First-principles data

* ilmenite NiTiO3 (space group No. 148): DFT-PBEsol formation enthalpy -2.13 eV/atom; vs experiment: formation enthalpy = -1202 kJ/mol, or -2.492 eV/atom (298 K, Kubaschewski's thermochemical tables)
* HfAu2 (space group No. 139): BLYP V/N 19.8 A^3/atom
* NiO (space group Fm-3m): optB88-vdW spin moment per Ni atom 1.35 Bohr magnetons; vs experiment: ordered moment = 1.8 μB (for Ni, antiferromagnetic)
* Cs2MgSn3Se8 (space group P212121): r2SCAN0 formation enthalpy -0.95 eV/atom
* Heusler Co2TiAl (space group No. 225): rVV10 spin moment per Co atom 0.62 Bohr magnetons; vs experiment: ordered moment = 0.35 μB (for Co)
* 1T-VSe2: HSEsol V/N 20.6 A^3/atom
* ilmenite (FeTiO3): HSE06+D3 (remark: D3 may have made this false) V/N 10.3 A^3/atom; vs experiment: volume = 10.53 Å³/atom (diffraction)
* wurtzite BeO (space group No. 186): vdW-DF3-opt2 longitudinal acoustic velocity (v_L) 11.9 km s⁻¹, transverse elastic wave velocity 7.27 km s⁻¹, Debye temperature θ_D 1251 K; vs experiment: longitudinal speed of sound = 11.5 km/s (ceramic, sample density 2.84 g/cm3, not fully dense), transverse speed of sound = 7280 m/s (porosity 0.006), Debye temperature = 1173 K